First-principles data

We ran GLLB-SC on hexagonal Ge3Si3N8 (space group P-6) and found that its computed smallest direct gap is 4.840 eV.

When monoclinic Y2GeSiO7 (space group Cm) (ε_[001] = +1.5%, uniaxial) is calculated with HSE06@PBE, the computed smallest direct gap is 6.317 eV.

We ran PBEsol on tetragonal Ga2S2Te (space group I41md) (-1.2% biaxial strain parallel to (001)) and found that its computed smallest direct gap is 2.007 eV.

We ran PBEsol on Hg11Ga4P4Cl16 (space group C2/m) (+2% uniaxial strain along [001], other dimensions held) and found that its computed smallest direct gap is 2.414 eV.

We ran LAK on triclinic Cd4Si3GeN8 (space group P1) and found that its computed smallest direct gap is 2.579 eV.

When unstrained In2Na2GeS6 (Cc) is measured, the band gap is 3.17 eV (powder, 298 K, UV-vis diffuse reflectance). We ran PBEsol on monoclinic In2Na2GeS6 (space group Cc) (ε_[001] = +0.8%, uniaxial) and found that its computed smallest direct gap is 2.252 eV.

When trigonal Zn5PbS3Se3 (space group P3m1) is calculated with HSE06, the computed smallest direct gap is 2.103 eV.

We ran HSE06@PBE on In7AlP7As (space group Pm) and found that its computed smallest direct gap is 1.327 eV.

We ran B3PW91 on orthorhombic Ge4SSe3 (space group Pmm2) (at p = 3 GPa) and found that its computed smallest direct gap is 1.514 eV.

In the lab, GaTe0.5Se0.5 (alloy, monoclinic, C2/m) shows a band gap of 1.8 eV (nanostructure, photoluminescence). We ran HSE06@PBE on rhombohedral Ga2TeSe (space group R3m) and found that its computed smallest direct gap is 0.991 eV.

When tetragonal TaAlO4 (space group P-4m2) (lattice parameters set to ScTaO4 values) is calculated with GW (G0W0@PBEsol), the computed smallest direct gap is 4.256 eV.

When cubic ZrCaO3 is calculated with HSE06@PBE, the computed smallest direct gap is 5.653 eV.

We ran HSE06 on tetragonal SnTiPb2O6 (space group I4/m) and found that its computed smallest direct gap is 3.477 eV.

When rhombohedral NaSbF4 (space group R-3m) is calculated with RPBE, the computed smallest direct gap is 3.717 eV.

We ran r²SCAN on orthorhombic KBSi2O6 (space group P212121) (ε_[001] = +3%, uniaxial) and found that its computed smallest direct gap is 6.128 eV.

As measured, unstrained SnS2 (CdI2 type (C6), P-3m1) has a smallest direct gap of 2.88 eV (direct transition, optical absorption). When 2H-SnS2 (space group P-3m1) (+2.4% biaxial strain in the (0001) plane, other dimensions held) is calculated with HSE06@PBE, the computed smallest direct gap is 2.070 eV.

When cubic Sn2SrCaO6 (space group Fm-3m) is calculated with HSE06@PBE, the computed smallest direct gap is 3.384 eV.

We ran LDA on orthorhombic Ge3SiO8 (space group Cmmm) (under biaxial strain of +3% in the (001) plane, other dimensions fixed) and found that its computed smallest direct gap is 1.632 eV.

When tetragonal SnZrSr2O6 (space group I4/m) is calculated with PBEsol, the computed smallest direct gap is 3.794 eV.

When tetragonal GaScB2N4 (space group P-42m) is calculated with PBEsol0, the computed smallest direct gap is 4.576 eV.

When tetragonal Al2GaInSb4 (space group P-4m2) is calculated with PBE, the computed smallest direct gap is 0.283 eV.

We ran PBEsol on trigonal Cd5MgSe3Te3 (space group P3m1) (+1% strain along [0001], no Poisson relaxation) and found that its computed smallest direct gap is 0.256 eV.

In the lab, Zn3CdO4 (alloy, P63mc) shows a band gap of 2.46 eV (film, near-band-edge luminescence). We ran HSE06@PBE on monoclinic Zn3CdO4 (space group Cm) (ε_[100] = +2%, uniaxial) and found that its computed smallest direct gap is 1.847 eV.

When tetragonal SnTiBa2O6 (space group P4/mmm) (at p = 3 GPa) is calculated with PBE0, the computed smallest direct gap is 4.244 eV.

We ran HSE06@PBE on Rb2AgSbBr6 (space group Fm-3m) and found that its computed smallest direct gap is 2.716 eV.

When cubic SnZrPb2O6 (space group Fm-3m) (at p = 7.5 GPa) is calculated with TPSS, the computed smallest direct gap is 2.583 eV.

When GaP (P63mc) is measured, the band gap is 2.19 eV (nanostructure, film, 10 K, photoluminescence excitation). We ran HSE06@PBE on wurtzite GaP and found that its computed smallest direct gap is 2.180 eV.

When trigonal AlGa2In3P6 (space group P3m1) is calculated with HSE06@PBE, the computed smallest direct gap is 1.565 eV.

We ran HSE06@PBE on rhombohedral InNaS2 (space group R-3m) and found that its computed smallest direct gap is 3.018 eV.

When In3Ga2AlN6 (space group Cm) (at 12 GPa) is calculated with HSE06@PBE, the computed smallest direct gap is 1.890 eV.

We ran HSE06@PBE on rhombohedral Zn5MgSe6 (space group R3) and found that its computed smallest direct gap is 2.527 eV.

We ran HSE06@PBE on trigonal SnZrSSe3 (space group P3m1) and found that its computed smallest direct gap is 1.753 eV.